Simulation summary

Fe4Al in I4/m
functional: DFT-LDA
electronic density of states near the Fermi level (within about 0.2 eV): 1.342 states/eV per atom
spin polarization ratio near the Fermi energy: -2.28 %
maximum atom-resolved spin moment: 1.862 μ_B

trigonal Zr2PdCu3Al2 in P3m1, #156
functional: SOGGA
electronic density of states near the Fermi level (within about 0.2 eV): 0.412 states/eV per atom

monoclinic Nb2Se3 in P21/m, #11, +3.6% biaxial strain in the (100) plane, other dimensions held
functional: HSE
electronic density of states near the Fermi level (within about 0.2 eV): 0.400 states/eV per atom
strain energy E_s: 30.16 meV per atom
average in-plane stress (σ_xx + σ_yy)/2 (tensile > 0): 5.715 GPa

tetragonal Ta3Cr2 in I4/mmm, #139
functional: r²SCAN
electronic density of states near the Fermi level (within about 0.2 eV): 1.146 states/eV per atom

monoclinic NbHgI4 in C2/m, #12
functional: BEEF-vdW
electronic density of states near the Fermi level (within about 0.2 eV): 0.509 states/eV per atom

hexagonal Fe3GaSn2 in P6/mmm, #191
functional: AM05+SOC
remark: not the ground state
electronic density of states near the Fermi level (within about 0.2 eV): 0.541 states/eV per atom
maximum atom-resolved spin moment: 1.800 μ_B
maximum magnitude of the site-projected orbital moment: 0.068 μ_B

NbSn2Se6 in C2/m, at 0.5 GPa
functional: HSE06+D3(BJ)
electronic density of states near the Fermi level (within about 0.2 eV): 0.117 states/eV per atom

orthorhombic MnFeGe in Pmmn, #59, +2.4% biaxial strain in the (001) plane
functional: PBEsol+SOC
electronic density of states near the Fermi level (within about 0.2 eV): 0.588 states/eV per atom
maximum atom-resolved spin moment: 2.802 μ_B
maximum magnitude of the site-projected orbital moment: 0.063 μ_B

cubic bismuth monotelluride in Fm-3m, #225, +1.5% biaxial strain in the (001) plane
functional: WC
electronic density of states near the Fermi level (within about 0.2 eV): 0.785 states/eV per atom
mean Fermi speed: 11.64 10⁵ m/s
strain energy E_s: 5.987 meV per atom
average in-plane stress (σ_xx + σ_yy)/2 (tensile > 0): 1.945 GPa

cubic manganese monogermanide in P213, #198, +3% uniaxial strain along [001], other dimensions held
functional: HSE
electronic density of states near the Fermi level (within about 0.2 eV): 0.438 states/eV per atom
spin polarization ratio near the Fermi energy: -26.58 %
maximum atom-resolved spin moment: 3.300 μ_B
experiment: unstrained MnGe (B20 cubic, P213): ordered moment 1.83 μB (for Mn, 10 K, neutron powder diffraction)

PbSiGe2 in Pmm2, -1.5% biaxial strain in the (001) plane
functional: r²SCAN
electronic density of states near the Fermi level (within about 0.2 eV): 0.078 states/eV per atom
strain energy E_s: 3.950 meV per atom
average in-plane stress (σ_xx + σ_yy)/2 (tensile > 0): -1.620 GPa

tetragonal CoTi3Cu4 in P4mm, #99, +1.8% shear strain between [110] and [001]
functional: rSCAN
electronic density of states near the Fermi level (within about 0.2 eV): 0.967 states/eV per atom

orthorhombic Ba3GeAlSn2 in Imm2, #44, -4.5% uniaxial strain along [100]
functional: HISS
electronic density of states near the Fermi level (within about 0.2 eV): 0.472 states/eV per atom
strain energy E_s: 15.74 meV per atom
axial stress under uniaxial loading (tensile positive): -3.402 GPa

rhombohedral SrCoCuZn in R3m, #160
functional: HSE
electronic density of states near the Fermi level (within about 0.2 eV): 0.460 states/eV per atom
spin polarization ratio near the Fermi energy: -20.92 %
maximum atom-resolved spin moment: 1.980 μ_B

Sc5Co in C2/m, -0.5% biaxial strain in the (001) plane
functional: GAM
electronic density of states near the Fermi level (within about 0.2 eV): 1.347 states/eV per atom

hexagonal Sc2PtPdGa2 in P-6m2, #187
functional: HSEsol
electronic density of states near the Fermi level (within about 0.2 eV): 0.300 states/eV per atom